{"formula": "C14 Laves phase ScTc2", "sg": "P6_3/mmc, No. 194", "xc": "r²SCAN", "average volume per atom [A^3/atom]": 17}
{"formula": "monoclinic CsGaH2", "sg": "P2_1/m, No. 11", "xc": "GGA-PBEsol", "average volume per atom [A^3/atom]": 22}
{"formula": "orthorhombic ordered Cd0.75Hg0.25Se", "sg": "Pmc2_1, No. 26", "xc": "GGA-PBEsol", "average volume per atom [A^3/atom]": 28}
{"formula": "BaScCuTe3", "sg": "P21/m", "xc": "GGA-PBEsol", "average volume per atom [A^3/atom]": 29}
{"formula": "trigonal GaSiO3", "sg": "P-31m, No. 162", "xc": "MACE-MPA-0 (machine-learned potential)", "average volume per atom [A^3/atom]": 12}
{"formula": "monoclinic ordered Sr2Al0.5Ga0.5Te4", "sg": "Pm, No. 6", "xc": "PET-OMAD-S (machine-learned potential)", "average volume per atom [A^3/atom]": 32}
{"formula": "In3Ga2P2As3", "sg": "C2", "xc": "GGA-PBEsol", "remark": "doubtful: it relaxed to a cell whose proportions differ from the given one's by over 8%", "average volume per atom [A^3/atom]": 25}
{"formula": "monoclinic Pd4CuIn", "sg": "C2/m, No. 12", "xc": "GGA-PBEsol", "average volume per atom [A^3/atom]": 15}
{"formula": "orthorhombic AgAu2Sn", "sg": "Cmc2_1, No. 36", "xc": "GGA-PBEsol", "average volume per atom [A^3/atom]": 19}
{"formula": "Pb2MoO5", "sg": "I4mm", "xc": "r2SCAN+rVV10", "average volume per atom [A^3/atom]": 18, "lab value": "Pb2MoO5 (C2/m): volume = 17.19 Å³/atom (293 K, diffraction)"}
{"formula": "cubic ZrPd2Sn", "sg": "Fm-3m, No. 225", "xc": "MACE-MPA-0 (machine-learned potential)", "average volume per atom [A^3/atom]": 18}
{"formula": "rhombohedral Yb2Pd3Ir", "sg": "R-3m, No. 166", "xc": "r²SCAN", "remark": "doubtful: two programs disagree under PBEsol", "average volume per atom [A^3/atom]": 18}
{"formula": "orthorhombic Y2Sb", "sg": "Pnma, No. 62", "xc": "GGA-PBEsol", "average volume per atom [A^3/atom]": 27}
{"formula": "Ti4CoIr3As4", "sg": "P-43m", "xc": "SevenNet-l3i5+D3(BJ) (machine-learned potential)", "average volume per atom [A^3/atom]": 17}
{"formula": "hexagonal SrHOI", "sg": "P6_3mc, No. 186", "xc": "r²SCAN", "average volume per atom [A^3/atom]": 23}
{"formula": "tetragonal MnAlSi", "sg": "P4/nmm, No. 129", "xc": "GGA-PBEsol", "average volume per atom [A^3/atom]": 14}